DFT results

As₂FePdTi₂ (space group I-42d, no. 122) (at 2.5 GPa) was studied in r²SCAN, where its atomic volume equals 15.7 Å^3/atom. Within SevenNet-0 (machine-learned potential), ErGa₄Ti₂ (space group I4/mmm, no. 139) ((001) plane strained biaxially by +0.5%) is found to have an atomic volume of 17.7 Å^3/atom. Measurements on unstrained ErGa4Ti2 (I4/mmm) find a volume of 17.57 Å³/atom (diffraction). CuNi₆Ru (space group P4/mmm, no. 123) was studied in MACE-MPA-0 (machine-learned potential), where its atomic volume equals 11.5 Å^3/atom. Within EAM (force field), Fe₆PdPt (space group Cm, no. 8) is found to have an atomic volume of 12.3 Å^3/atom. Within PET-OMat-S (machine-learned potential), BiCuFe (space group P4/nmm, no. 129) (+1.6% strain along [001], no Poisson relaxation) is found to have a strain energy of 0.814 meV per atom and an applied uniaxial stress (σ > 0 for tension) of 0.863 GPa. Within OFR2, Cr₉Hf₂Sc (space group R-3m, no. 166) (remark: doubtful: it includes the strain energy of another functional's geometry) is found to have a formation energy from the elements of 0.09 eV atom⁻¹. Br₂C₄F₆Te (space group C2/c, no. 15) was studied in r2SCAN+D4, where its atomic volume equals 18.4 Å^3/atom. IrSb (space group F-43m, no. 216) was studied in TM, where its near-Fermi-level density of states (DOS, window half-width ≈ 0.2 eV) equals 0.583 states/eV per atom, its avg. Fermi velocity vF equals 7.433 10⁵ m/s and its ΔE relative to P63/mmc equals 641.0 meV per atom. ordered Mg₀.₂₅Zn₀.₇₅Se₀.₇₅Te₀.₂₅ (space group P3m1, no. 156) was studied in HLE16, where its calculated direct band gap equals 1.837 eV. Within GGA-PBEsol, Pb4CdS3Se2 (space group I4mm) (remark: doubtful: the gap is so narrow that the bands may be crossed or inverted) is found to have a calculated band-gap energy of 0.06 eV. Within r²SCAN, Co₃W (space group R-3m, no. 166) is found to have a near-Fermi-level density of states (DOS, window half-width ≈ 0.4 eV) of 0.586 states/eV per atom, a spin polarization near the Fermi level of -9.31 % and a maximum spin magnetic moment on a single atom of 0.837 Bohr magnetons. NiSb₂Se₆ (space group C2/m, no. 12) was studied in HSE, where its near-Fermi-level density of states (DOS, window half-width ≈ 0.2 eV) equals 0.336 states/eV per atom. Within HSE06+D3(BJ), Br₄C₆S₄ (space group P2₁/c, no. 14) is found to have a calculated direct band gap of 2.067 eV and a reciprocal of the direction-averaged inverse hole effective mass of 1.182 m₀. As₃BIn₄Sb₂ (space group Cm, no. 8) was studied in MACE-MPA-0 (machine-learned potential), where its Hill-averaged shear modulus GH equals 19.95 GPa, its Young's modulus E in the Hill approximation equals 52.94 GPa, its polycrystalline Poisson's ratio ν (Hill average) equals 0.327, its empirical-model Hv equals 3.012 GPa, its longitudinal sound speed in the polycrystalline material equals 3.765 km s⁻¹ and its aggregate shear-wave velocity VS equals 1.909 km s⁻¹. Within HSE, ordered Ti₄Sn₀.₅Ge₀.₅N₂O (space group Imm2, no. 44) is found to have a near-Fermi-level density of states (DOS, window half-width ≈ 0.4 eV) of 0.399 states/eV per atom. Within MACE-MPA-0 (machine-learned potential), Ga4N3P (space group Cm) is found to have an atomic volume of 13.8 Å^3/atom. SrNiO3 (space group P63mc) (-2.25% biaxial strain in the (11-20) plane, other dimensions held) was studied in GGA-PBEsol, where its calculated band-gap energy equals 0.99 eV. Within TPSS, CSe2 (space group Pa-3) (remark: doubtful: it includes the strain energy of another functional's geometry) is found to have a formation energy from the elements of 1.46 eV atom⁻¹. AuIrMo (space group P2₁/m, no. 11) was studied in TM, where its formation energy from the elements equals 0.04 eV atom⁻¹. BaCa₂FGaO₄ (space group I4/mcm, no. 140) ((001) plane strained biaxially by -3%) was studied in HSE06+BSE, where its RI at 589 nm (incl. excitons) equals 1.960. Al₃Pd₂Y (space group P6/mmm, no. 191) was studied in GGA-PBEsol, where its K0 equals 124 GPa. Au₂S₂SeSn (space group Cmc2₁, no. 36) was studied in HSE, where its calculated direct band gap equals 2.196 eV and its reciprocal of the direction-averaged inverse hole effective mass equals 0.945 m₀. BaLa₂O₆Pb (space group R-3, no. 148) was studied in r²SCAN, where its formation energy from the elements equals -2.73 eV atom⁻¹. AgCuFe₂O₄ (space group P-6m2, no. 187) was studied in r²SCAN, where its a equals 3.023 angstrom, its c lattice constant equals 11.99 angstrom, its ρ equals 6.077 g cm⁻³ and its average nearest-neighbor distance ⟨dNN⟩ equals 1.960 angstrom. ordered CaIn₀.₅Ga₀.₅N (space group P4mm, no. 99) was studied in SCAN, where its near-Fermi-level density of states (DOS, window half-width ≈ 0.2 eV) equals 0.133 states/eV per atom. FePtTaTi (space group F-43m, no. 216) was studied in EAM (force field), where its longitudinal sound speed in the polycrystalline material equals 3.968 km s⁻¹, its aggregate shear-wave velocity VS equals 1.430 km s⁻¹ and its Debye temperature (elastic) equals 195.0 K. Within r2SCAN+rVV10, CaPbZn2O2S2 (space group P3m1) is found to have a formation energy from the elements of -1.64 eV atom⁻¹. Within N12, Au₂GaS₃ (space group Cc, no. 9) is found to have a formation energy from the elements of -0.11 eV atom⁻¹. Within evGW0@r2SCAN, copper cadmium tin sulfide (Cu₂CdSnS₄) (space group Fmm2, no. 42) is found to have a calculated band-gap energy of 0.45 eV. Experimentally, Cu2CdSnS4 (tetragonal, I-42m) has a band gap of 1.4 eV. Within PET-OMat-S (machine-learned potential), Al₄CoMnO₈ (space group F-43m, no. 216) (remark: not the ground state) is found to have a K0 of 184 GPa. Within mBEEF, Na₃NiO₂ (space group P4₂/mnm, no. 136) (ferromagnetic) is found to have a magnetization M of 0.17 μ_B/atom. Within GGA-PBEsol, FeMn₃Pt₄ (space group P2/m, no. 10) is found to have a magnetization M of 1.92 μ_B/atom.